Computed values

When trigonal MgCd2O3 (P-3m1) ((0001) plane strained biaxially by +1.5%) is calculated with DFT-PBEsol (remark: without LO-TO splitting), the highest phonon wavenumber at q = 0 (without LO–TO splitting) is 483 1/cm.

When tetragonal Li2SrTiO4 (I-42m) (using the Li2BaTiO4 cell parameters) is calculated with DFT (r2SCAN) (remark: without LO-TO splitting), the highest phonon wavenumber at q = 0 (without LO–TO splitting) is 703 1/cm.

When pyrochlore Sc2Si2O7 (Fd-3m) (at 2 GPa) is calculated with rigid-ion Morse (force field) (remark: without LO-TO splitting), the highest phonon wavenumber at q = 0 (without LO–TO splitting) is 944 1/cm.

When SrZn5 (P6/mmm) is calculated with hybrid DFT (HSE06) (remark: without LO-TO splitting), the highest phonon wavenumber at q = 0 (without LO–TO splitting) is 201 1/cm.

When monoclinic AlB3PAs3 (Pm) is calculated with DFT (r2SCAN) (remark: without LO-TO splitting), the highest phonon wavenumber at q = 0 (without LO–TO splitting) is 678 1/cm.

When Be2Zn3S3Te2 (R3m) is calculated with PET-MAD-S 1.6 (machine-learned potential) (remark: without LO-TO splitting), the highest phonon wavenumber at q = 0 (without LO–TO splitting) is 587 1/cm.

We ran PET-OMAD-S (machine-learned potential) on rhombohedral Al5Bi2AsSb2 (R3m) (remark: without LO-TO splitting) and found that its highest phonon wavenumber at q = 0 (without LO–TO splitting) is 331 1/cm.

We ran DFT (r2SCAN) on Cu3Au-type HfPt3 (remark: without LO-TO splitting) and found that its highest phonon wavenumber at q = 0 (without LO–TO splitting) is 165 1/cm.

When orthorhombic PdF4 (Fdd2) ((001) plane strained biaxially by +2.4%) is calculated with DFT (r2SCAN) (remark: without LO-TO splitting), the highest phonon wavenumber at q = 0 (without LO–TO splitting) is 667 1/cm.

We ran DFT (r2SCAN) on full-Heusler MnCo2Si ((110) plane strained biaxially by +4.5%) (remark: without LO-TO splitting) and found that its highest phonon wavenumber at q = 0 (without LO–TO splitting) is 347 1/cm.

We ran DFT (r2SCAN) on orthorhombic InS (Pnnm) ((010) plane strained biaxially by -1.5%) (remark: without LO-TO splitting) and found that its highest phonon wavenumber at q = 0 (without LO–TO splitting) is 337 1/cm. In experiments on unstrained InS (Pnnm), the highest zone-centre phonon is 317.6 cm⁻¹ (single crystal, 300 K, Raman scattering).

We ran PET-MAD-S 1.6 (machine-learned potential) on cubic YTaAl4 (F-43m) (remark: without LO-TO splitting) and found that its highest phonon wavenumber at q = 0 (without LO–TO splitting) is 498 1/cm.

We ran DFT-PBEsol on orthorhombic In6PAs5 (C222) (remark: without LO-TO splitting) and found that its highest phonon wavenumber at q = 0 (without LO–TO splitting) is 301 1/cm.

We ran r2SCAN+D3(BJ) on rhombohedral S (R-3) (remark: without LO-TO splitting) and found that its highest phonon wavenumber at q = 0 (without LO–TO splitting) is 473 1/cm. When S (R-3) is measured, the highest zone-centre phonon is 471 cm⁻¹ (183 K, Raman).

We ran DFT (r2SCAN) on Ag2HgCl2Br2 (C2) (+3.38% shear strain between [001] and [010]) (remark: without LO-TO splitting) and found that its highest phonon wavenumber at q = 0 (without LO–TO splitting) is 218 1/cm.

We ran hybrid DFT (HSE06) on D022 NbPd3 (remark: without LO-TO splitting) and found that its highest phonon wavenumber at q = 0 (without LO–TO splitting) is 213 1/cm.

We ran DFT-PBEsol on titanite-type CaGe2O5 (C2/c) ((001) plane strained biaxially by +2%) (remark: without LO-TO splitting) and found that its highest phonon wavenumber at q = 0 (without LO–TO splitting) is 824 1/cm.

We ran DFT (r2SCAN) on L12 Pt3Ag ((001) plane strained biaxially by +2.4%) (remark: without LO-TO splitting) and found that its highest phonon wavenumber at q = 0 (without LO–TO splitting) is 197 1/cm.

When Zn2HgAsI3 (Pm) (+2.4% biaxial strain in the (010) plane, other dimensions held) is calculated with PET-OMAD-S (machine-learned potential) (remark: without LO-TO splitting), the highest phonon wavenumber at q = 0 (without LO–TO splitting) is 247 1/cm.

We ran hybrid DFT (HSE06) on AlB2-type HfB2 (P6/mmm) (+2% uniaxial strain along [1-100]) (remark: without LO-TO splitting) and found that its highest phonon wavenumber at q = 0 (without LO–TO splitting) is 826 1/cm.

We ran DFT-PBEsol on monoclinic KNa2POS3 (Cm) ((001) plane strained biaxially by +1.5%) (remark: without LO-TO splitting) and found that its highest phonon wavenumber at q = 0 (without LO–TO splitting) is 999 1/cm.

We ran SevenNet-0 (machine-learned potential) on tetragonal Sc2RuNi (P4/mmm) (remark: without LO-TO splitting) and found that its highest phonon wavenumber at q = 0 (without LO–TO splitting) is 251 1/cm.

We ran PET-OMat-S (machine-learned potential) on orthorhombic TiNbGaAl (Pmmm) ((100) plane strained biaxially by -2%) (remark: without LO-TO splitting) and found that its highest phonon wavenumber at q = 0 (without LO–TO splitting) is 325 1/cm.

We ran HSE12 on monoclinic K2Li2TiSe4 (C2/m) (remark: without LO-TO splitting) and found that its highest phonon wavenumber at q = 0 (without LO–TO splitting) is 447 1/cm.